Computed values

1. Rb4Si2GeCS2 [Cm], uniaxial [100] strain of +2.4%, laterally clamped: GLLB-SC (remark: doubtful) hole mass (harmonic mean over directions) 2.109 m_e
2. AlGa5P6 [Cm]: r2SCAN volume 20.3 Å³/atom
3. InGaS2 [P-6m2], on the lattice of InGaSe2: HSE06@PBE computed band gap 1.18 eV
4. LiAlCl2Br2 [Cm]: PET-OMAD-S+D3(BJ) (machine-learned potential) formation energy -1.62 eV/atom
5. SnHfO4 [P-3m1]: PBE electron effective mass 0.46 m_e
6. NbNaO3 [Amm2]: PBE computed smallest direct gap 3.100 eV [lab value: NbNaO3 (Pbcm): smallest direct gap 4.45 eV (295 K, spectroscopic ellipsometry)]
7. Mn3FeAg2O8 [Pmc21]: PBE+U volume 10.9 Å³/atom
8. Sn2CuAu [P-3m1]: PBEsol volume 20.3 Å³/atom
9. ordered Sn0.25Ge0.25Si0.5O2 [I-4m2]: HSE06 computed band gap 3.48 eV
10. MoWTiC2 [R3m]: PBE volume 11.7 Å³/atom
11. ordered CdS0.5Se0.5 [R-3m]: PBE (remark: doubtful) density of states within about 0.2 eV of the Fermi level 0.105 states/eV per atom
12. MnCoP [P-62m], relaxed from P-62m: PBEsol formation energy -0.69 eV/atom